Calculations on Li₂O₉Si₄ in #148 with r²SCAN, of the electrons alone, at long wavelengths yield a birefringence of 0.028 and a refractive index of 1.471.

Calculations on Hf₂InSbTe₂ in #115 with r²SCAN+rVV10 yield a net magnetic moment of 0.0 μB/atom.

Calculations on lautite (AsCuS) with DFT-r2SCAN yield a volume of 19 Å³/atom. Experiment gives it a volume of 19.35 Å³/atom (298 K, diffraction).

With r²SCAN+rVV10, we obtain for Cu₆P₂Rb in #123 a volume of 17 Å³/atom.

With a calculation of effective masses (r²SCAN on HSE06's structure, without spin-orbit coupling), we obtain for NaNbO₂ in #194 a hole mass in the lightest direction of 0.58 mₑ, a hole mass in the heaviest direction of 1.34 mₑ, a density-of-states mass of the holes of 0.74 mₑ, a holes' distance to the next band at their edge of 0.50 eV and a holes' least distance to the next band, among the states near their edge of 0.26 eV.

With r²SCAN+rVV10, we obtain for Cs₂F₆NaRh in #166 a volume of 17 Å³/atom.

Calculations on BrN₃Sr₂U in #194 with DFT-r2SCAN yield a volume of 21 Å³/atom.

With r²SCAN+rVV10, we obtain for Cl₆Cs₂Th in #164 (remark: with a line 81% as strong at 132 cm⁻¹) a strongest Raman line between 120 and 400 cm⁻¹ of 307 cm⁻¹.

Calculations on CuKO₂ in #63 with DFT-r2SCAN yield a volume of 17 Å³/atom. In experiments on it, the volume is 17.39 Å³/atom (diffraction).

With r²SCAN+rVV10, we obtain for GeTeTh in #44 a net magnetic moment of 0.0 μB/atom.

With a symmetry test for piezoelectricity, we obtain for Br₂ILiSr in #194 a size of the longitudinal piezoelectric coefficient d along c of 0.0 pC/N, a largest coupling of a longitudinal thickness vibration of 0.0 %, a largest longitudinal piezoelectric strain coefficient of 0.0 pC/N, a largest longitudinal piezoelectric stress coefficient of 0.00 C/m², a largest transverse coefficient e31,f of a clamped film of 0.00 C/m² and a largest longitudinal piezoelectric voltage coefficient of 0 mV m/N.

With r²SCAN+rVV10, we obtain for As₂Ba₂Cd in #72 a volume of 32 Å³/atom. Experiment gives As2Ba2Cd (Cmc21) a volume of 32.18 Å³/atom (150 K, diffraction).

Calculations on 1T-Se₂Ti with r²SCAN with spin-orbit coupling yield an inversion energy by r2SCAN (negative if inverted) of 0.01 eV.

With derived from G0W0@r²SCAN, we obtain for Janus SnSeS in P3m1 a calculated mismatch between the G0W0 gap and 0.95 eV of 0.86 eV.

With r²SCAN+rVV10 with independent particles and HSE06's gap, we obtain for Ga₃IrS₂Se in #8 (gap: HSE06, wavelength: 589, thickness: 500) an electronic permittivity by independent particles of 9.62.

With r²SCAN, for the best-conducting or the mean polarisation, we obtain for Al₆LiPd₃ in #164 an energy of the lowest plasmon for the best-conducting or the mean polarisation of 2.55 eV.

Calculations on Li2Cu2CoO5 in C2/m with r²SCAN+U yield a formation energy of -1.3 eV/atom.

With DFT-r2SCAN, we obtain for FLa₂NSe in #156 an electronic permittivity of 5.79, a lowest optical vibration at Γ of 89 cm⁻¹ and a highest vibration at Γ, with the longitudinal shift of 592 cm⁻¹.

Calculations on SbTeThY in #160 with DFT-r2SCAN yield a volume of 31 Å³/atom.

Calculations on HgPt₂Zn in #123 with DFT-r2SCAN yield a net magnetic moment of 0.0 μB/atom.

With r²SCAN+rVV10, we obtain for BaHf₂PbS₆ in #31 a density of 6.29 g/cm³, an energy above competing phases of 29 meV/atom and a cohesive energy of 5.45 eV/atom.

Calculations on Sb₂Ta in #12 (wavelength: 633, thickness: 10) with PBE, from the optical spectrum yield a plasma energy of the free electrons of 1.54 eV.

With DFT-PBEsol, we obtain for Si3P5 in Pm-3m a volume of 15 Å³/atom.

Calculations on PbPtTe in P213 with r²SCAN+rVV10 yield a net magnetic moment of 0.0 μB/atom.